Calculated properties

- cubic TiSrO3 [Pm-3m], +3% uniaxial strain along [001]: PET-OMat-S (machine-learned potential) strain energy Es 8.092 meV/atom, σ (uniaxial, tension positive) 6.780 GPa
- scandium bismuth manganese oxide (ScBiMn2O6) [R3]: PBE+U cell parameter a 5.419 angstrom, lattice constant c 14.36 angstrom
- VSeTe [P-6m2]: rev-vdW-DF2 V/N 22.4 A^3/atom
- Ag9InSbBi [P3m1]: PW91 DOS near EF (about ±0.4 eV) 0.309 states/eV per atom
- barium strontium zirconium oxide (BaSrZr2O6) [Amm2], started as Cm: GGA-PBE theoretical Eg (direct) 3.522 eV
- hexagonal La2O3 [P-3m1]: SevenNet-0 (machine-learned potential) V/N 16.6 A^3/atom; vs experiment: La2O3 (Ia-3): volume = 18.62 Å³/atom (diffraction)
- Hf-Ga-Sn compound Hf6GaSn [P-6m2]: PET-OMat-S (machine-learned potential) lowest optical phonon frequency at Γ (imaginary shown as negative) 50.58 cm-1
- Ruddlesden–Popper NiK2F4: DFT-LDA net spin moment 0.28 μ_B/atom